Calculations on TmCo2Ga3 (Cmcm) with DFT (r2SCAN) yield a bulk elastic modulus of 115 GPa.
With DFT (r2SCAN), we obtain for TiGeSi (Cmcm) a r2SCAN square-wire resistivity ρ (w = 8 nm, T = 300 K, any SOC correction included) of 35.1 μΩ-cm, a τ_Drude (300 K, r2SCAN, SOC-corrected where applicable) of 25.3 fs, a phonon-limited resistivity at 77 K from the Ziman formula (r2SCAN, including any spin-orbit correction) of 1.71 μΩ-cm, an unscreened free-carrier plasma energy (r2SCAN meta-GGA, any SOC correction included) of 3.04 eV, a temperature coefficient of resistivity (TCR) due to electron-phonon scattering at 300 K of 0.413 % per K and a resistivity anisotropy ρ_max/ρ_min (r2SCAN, with any spin-orbit correction) of 3.29.
Calculations on GeAs4O12 (Pbcn) with DFT (r2SCAN) yield a net spin moment of 0.0 μB/atom.
Calculations on LiNb2O5 (P1) with DFT (r2SCAN) yield a volume of 12 Å³/atom.
Calculations on D022 NbAl3 (I4/mmm) with linear response in r2SCAN yield an EPC constant λ of 0.08.
With r2SCAN+rVV10, we obtain for NaB3H8 (Pmn21) a calculated density of 1.10 g cm⁻³, an energy relative to competing phases of 56 meV/atom and an E_coh per atom of 3.44 eV per atom.
With DFT (r2SCAN), we obtain for Sr4NiZn3 (Pmm2) a spectral bandwidth of optical hyperbolicity of 0.00 eV, a chroma of 4, a lightness index L* of 82.6, a CIELAB red–green component of 1, a b* color value (+ yellow, − blue) of 4 and a lowest plasma energy E_p over electric-field directions of 2.30 eV.
With DFT (r2SCAN), we obtain for Zn2SiTe4 (I-42m) a largest principal value of the r2SCAN BTE lattice thermal conductivity tensor at 300 K of 6.95 W/m·K.
Calculations on LiSn3Se4 (I4/mmm) with r2SCAN+rVV10 yield a volume of 25 Å³/atom.
With an independent-particle absorption spectrum (r2SCAN, shifted to HSE06's gap), we obtain for LaGaOS2 (Pbcm) a calculated absorption onset offset E_onset − E_g of 0.40 eV, a birefringence (λ = 589 nm) of 0.151 and a refractive index at 589 nm of 2.54.
Calculations on MgV4O10 (P-1) with Boltzmann equation in the hybrid HSE06 yield an off-diagonal share of the lattice thermal conductivity at 300 K in an HSE06 BTE calculation of 7.16 % and a HSE06 average phonon linewidth-to-frequency ratio at 300 K of 2.4 %.
With Boltzmann equation in r2SCAN, we obtain for β-HfMo2O8 a relative coherence contribution to the lattice thermal conductivity at 300 K (BTE, r2SCAN) of 16.62 %, a ratio of maximum to minimum directional lattice thermal conductivity at 300 K from the Boltzmann transport equation with the r2SCAN functional of 1.54, a lattice thermal conductivity along the least conductive direction at 300 K (BTE, r2SCAN) of 1.95 W/m·K, an average relative linewidth ⟨Γ/ω⟩ at 300 K from the r2SCAN phonon Boltzmann equation of 2.56 % and an avg. lattice thermal conductivity (LTC) at 300 K with the r2SCAN meta-GGA of 2.44 W/m·K.
With DFT (r2SCAN), we obtain for BaDyCuTe3 (Cmcm) a volume of 31 Å³/atom.
Calculations on LaBiO3 (R3c) with DFT (r2SCAN) yield a calculated density of 7.68 g cm⁻³, an energy relative to competing phases of 83 meV/atom and an E_coh per atom of 5.40 eV per atom.
Calculations on LaMnGaO5 (Pbam) with Boltzmann equation in r2SCAN+U yield a wave-like tunneling fraction of the lattice thermal conductivity at 300 K from the Boltzmann transport equation with r2SCAN+U of 3.29 % and a mean relative phonon linewidth at 300 K (r2SCAN+U) of 1.3 %.
Calculations on alpha-PbO2-type SnO2 (Pbcn) with derived from first-order quasi-harmonic phonons in HSE06 (with r2SCAN's k-mesh correction) yield a mean linear CTE mismatch with 17 × 10⁻⁶/K at 300 K (HSE06) of 13.15 ppm/°C.
Calculations on the (105) surface of Mn4Fe2Ga3 (I4/mmm) with DFT (r2SCAN) yield a surface energy γ of 1.4 J/m².
Calculations on the (20-1) facet of TeSe5 (C2) with r2SCAN+rVV10 yield a surface energy γ of 0.2 J/m².
With r2SCAN+U, we obtain for K6Co2O5 (P42/mnm) a volume of 20 Å³/atom. Measurements on it find a volume of 19.91 Å³/atom (293 K, diffraction).
Calculations on BaSrHfSnO6 (F-43m) with r2SCAN+rVV10 yield a net spin moment of 0.0 μB/atom.
With DD-RSH-CAM, we obtain for half-Heusler LiAlSi a calculated energy gap of 0.4 eV.
With r2SCAN, from the optical spectrum, we obtain for GeAs3S6 (R3) a ħω_p (Drude) of 1.70 eV.
Calculations on Sc3Mg2Tc (Cmmm) with revTPSS yield a formation energy per atom of -0.1 eV per atom.
Calculations on Mn3FeSi4 (R3) with DFT (r2SCAN) yield a bulk elastic modulus of 191 GPa.
With r2SCAN+U+rVV10, we obtain for ScCrBr6 (P-31c) (remark: without scattering by spins) a lattice thermal conductivity along the a axis at 300 K from the Boltzmann transport equation with r2SCAN+U of 2.85 W/m·K, a b-axis lattice thermal conductivity κ_l at T = 300 K from Boltzmann transport theory at the r²SCAN+U level of 2.85 W/m·K, a phonon thermal conductivity in the c direction at 300 K from the BTE with r2SCAN+U force constants of 0.63 W/m·K, an orientation-averaged κ_ph at 300 K with all elements monoisotopic (Boltzmann transport, r2SCAN with a Hubbard U correction) of 2.12 W/m·K and a largest eigenvalue of the κ_lat tensor (r2SCAN+U+vdW, T = 300 K) of 2.9 W/m·K.
With hybrid DFT (HSE06), we obtain for Tm2O2S (P-3m1) (remark: 4f levels left out) a calculated energy gap of 4.2 eV.
With DFT (r2SCAN), we obtain for alpha-W a calculated energy gap of 0.0 eV. When W (Im-3m) is measured, the band gap is 0 eV (a metal, no gap).
Calculations on La2AlSi3 (Imm2) with DFT (r2SCAN) yield a shear modulus μ of 50 GPa and an elastic modulus (E) of 124 GPa.
Calculations on BaSe (Fm-3m) (temperature: 300) with Boltzmann equation in PET-MAD, on a structure that the potential relaxed and DFT didn't yield a κ_C/(κ_P + κ_C) at 300 K (phonon BTE, ML potential) of 0.41 %, a proportion of heat-carrying phonon scattering due to 4-phonon interactions at 300 K (Peierls-Boltzmann equation, machine-learning force field) of 20.7 %, a phonon mean-free-path at a normalised accumulated thermal conductivity of 0.5 at 300 K (Peierls–Boltzmann equation, ML interatomic potential) of 42.8 nm, a lattice contribution to the a-axis thermal conductivity at 300 K (MLFF + BTE) of 8.88 W/m·K, a MLIP-BTE κ_l ∥ b at 300 K of 8.88 W/m·K and a MLIP-based BTE lattice thermal conductivity along c at 300 K of 8.88 W/m·K.
Calculations on MnFeAl (P63/mmc) with r2SCAN+rVV10 yield a calculated density of 5.76 g cm⁻³, an energy relative to competing phases of 73 meV/atom, an E_coh per atom of 4.20 eV per atom and an electronic density of states at the Fermi level N(E_F) of 0.29 per eV per atom.
With DFT (r2SCAN), we obtain for 2H delafossite AgAlO2 (temperature: 300, carriers: electrons, doping: 19) an effective POP energy of 58 meV and an AMSET input longitudinal modulus of 258 GPa.
Calculations on Mg2V2O7 (P-1) with DFT (r2SCAN) yield a bulk elastic modulus of 88 GPa.